DFT (LDA) predicts that CuGaO2 (space group No. 99) has an electronic density of states near the Fermi level (within about 0.2 eV) of 0.356 states/eV per atom and an average electron speed at the Fermi level of 5.121 10⁵ m/s.

r²SCAN+D3(BJ) predicts that H4CaMgO4 (space group No. 12) has a cell volume per atom of 9.2 Å³ per atom.

DFT (PBE) gives ordered Sn0.5Si0.5O2 (space group No. 65) (uniaxial strain ∥ [100]: -1%) a first-shell Si bond distance (max.) of 1.887 Å and an avg. transverse strain εT of 0.218 %.

HSE06@PBE gives AlB3N2As2 (space group No. 25) a calculated minimum vertical band gap of 1.703 eV.

SevenNet-0 (machine-learned potential) predicts that Ti6InSb (space group No. 187) (under an applied pressure of 7.5 GPa) has a cell volume per atom of 17.0 Å³ per atom.

DFT (PBE) gives Ta2O5 (space group No. 65) ((001) in-plane biaxial strain of +3%) a calculated band-gap energy of 2.09 eV. Measurements on unstrained Ta2O5 (phase not stated) find a band gap of 4.0 eV (approximate).

DFT (PBE) predicts that Cs2CuF4 (space group No. 139) (keeping the Cs2AgF4 lattice) (remark: doubtful: the cells may be in different spin or electronic states, so their differences needn't come from the stated change) has a net magnetic moment μ of 0.14 μ_B/atom.

rev-vdW-DF2 predicts that HfTiS4 (space group P-3m1) (+2% biaxial strain in the (0001) plane) has a cell volume per atom of 21.1 Å³ per atom.

PET-OMAD-S (machine-learned potential) predicts that RuIr3Ni2Si3 (space group No. 156) (uniaxial [0001] strain of -3%, laterally clamped) has a strain energy Es of 10.38 meV per atom and a longitudinal stress in uniaxial tension (+) or compression (−) of -7.924 GPa.

LAK predicts that Ru4PdNi3Si4 (space group Pm) (remark: doubtful: it includes the strain energy of another functional's geometry) has a ΔEf of -0.39 eV/atom.

DFT (PBEsol) predicts that MgBe2As2 (space group No. 164) has a cell volume per atom of 15.7 Å³ per atom.

PBE+D3 gives InGaP2 (space group P3m1) (+1.6% biaxial strain in the (0001) plane) a strain energy Es of 5.407 meV per atom and a mean biaxial stress (tension positive) of 2.265 GPa.

DFT (r2SCAN) predicts that cubic BaTiO3 has a cell volume per atom of 12.8 Å³ per atom. When it is measured, the volume is 12.87 Å³/atom (diffraction).

DFT (PBEsol) gives MgMnO3 (space group R-3) a ΔEf of -2.24 eV/atom.

DFT (PBE) gives Ga4N3P (space group No. 156) ((10-10) in-plane biaxial strain of -4.5%) a unit-cell edge length c of 10.70 Å, a D_calc of 5.627 g/cm3, an average distance from each atom to its closest neighbor of 1.970 Å, a d_min(P–first shell) of 2.192 Å, a first-shell P bond distance (max.) of 2.296 Å and an out-of-plane strain normal to (10-10) of 3.245 %.

DFT (PBE) gives zinc-blende SiGe (space group F-43m) (+3.6% biaxial strain in the (110) plane, other dimensions held) (remark: without LO-TO splitting) a highest-frequency Γ mode without LO–TO splitting of 380 cm-1. Experiment gives Si0.5Ge0.5 (diamond-type random alloy, Fd-3m) a highest zone-centre phonon of 490 cm⁻¹ (film, 300 K, Raman scattering).

DFT (r2SCAN) gives weberite-type Na2MgCrF7 a maximum local spin moment of 2.870 μB.

DFT (PBE) gives In2O3 (space group Pbcn) (-1.5% biaxial strain in the (100) plane) a first-shell In bond distance (max.) of 2.372 Å and an out-of-plane strain normal to (100) of 1.710 %.

DFT (PBE) gives Ta2VRu3B3 (space group No. 51) a unit-cell parameter a of 10.81 Å, a unit-cell parameter b of 3.130 Å and a unit-cell edge length c of 6.299 Å.

PBE+D3(BJ) gives TaZrTe4 (space group No. 10) a D_calc of 8.120 g/cm3, an average distance from each atom to its closest neighbor of 2.817 Å, a unit-cell parameter a of 6.502 Å, a unit-cell parameter b of 3.751 Å, a unit-cell edge length c of 6.562 Å and a lattice angle β of the conventional cell of 90.11 °.

DFT (PBEsol) gives In3P2Sb (space group No. 119) (under an applied pressure of 3 GPa) (remark: without LO-TO splitting) a highest-frequency Γ mode without LO–TO splitting of 318 cm-1. When In3P2Sb (alloy, F-43m) is measured, the highest zone-centre phonon is 295 cm⁻¹ (film, room-temperature Raman scattering).

r²SCAN+D4 gives rock-salt CsCl (space group Fm-3m) an ε(0) of 5.3. As measured, CsCl (CsCl structure, Pm-3m) has a static permittivity of 6.89 (200 K).

DFT (PBEsol) predicts that GaAlO3 (space group R3c) (+0.75% biaxial strain in the (10-10) plane) has a unit-cell edge length c of 13.30 Å, a D_calc of 5.221 g/cm3, an average distance from each atom to its closest neighbor of 1.889 Å, a d_min(Al–first shell) of 1.879 Å, a first-shell Al bond distance (max.) of 1.983 Å and an out-of-plane strain normal to (10-10) of -0.506 %.

DFT (PBE) gives cubic perovskite SrTiO3 (uniaxial strain ∥ [001]: +3%) (remark: without LO-TO splitting) a highest-frequency Γ mode without LO–TO splitting of 510 cm-1. When unstrained SrTiO3 (cubic perovskite, Pm-3m) is measured, the highest zone-centre phonon is 546 cm⁻¹ (earlier experimental reports).

MACE-MPA-0 (machine-learned potential) predicts that monoclinic AlNbO4 has a cell volume per atom of 12.3 Å³ per atom.

DFT (PBE) predicts that ordered AlP0.5As0.5 (space group No. 156) (uniaxial strain ∥ [0001]: +1%) has an electron effective mass of 0.34 m₀.

MACE-MPA-0 (machine-learned potential) gives Co2PtPdNi4 (space group No. 47) a Hill shear modulus of 97.65 GPa, a Young's modulus (Voigt–Reuss–Hill average) of 252.4 GPa, a ν_VRH of 0.292, a longitudinal sound velocity vl (polycrystalline) of 5.479 km s⁻¹, a speed of sound (shear waves, polycrystal) of 2.967 km s⁻¹ and a Debye characteristic temperature from elastic data of 427.7 K.

LAK gives hexagonal diamond Si ((10-10) in-plane biaxial strain of +1%) a strain energy Es of 2.907 meV per atom and a mean biaxial stress (tension positive) of 2.282 GPa.

DFT (PBEsol) predicts that In3PAsBi (space group Imm2) has a unit-cell parameter a of 4.392 Å, a unit-cell parameter b of 4.393 Å, a unit-cell edge length c of 18.76 Å, a D_calc of 6.049 g/cm3 and an average distance from each atom to its closest neighbor of 2.658 Å.

DFT (PBE) predicts that Sc3GaN4 (space group P4/mmm) has a D_calc of 4.859 g/cm3, an average distance from each atom to its closest neighbor of 2.189 Å, a unit-cell parameter a of 3.164 Å, a unit-cell edge length c of 8.896 Å and an average distance from the Ga site to its 6 nearest neighbors of 2.218 Å.

RPBE gives Pb3GeSi2N8 (space group No. 6) (remark: doubtful: it includes the strain energy of another functional's geometry) a ΔEf of 0.44 eV/atom.

DFT (PBE) gives fluorite-type Al2Cu (space group No. 225) an electronic density of states near the Fermi level (within about 0.2 eV) of 0.285 states/eV per atom and an average electron speed at the Fermi level of 11.44 10⁵ m/s.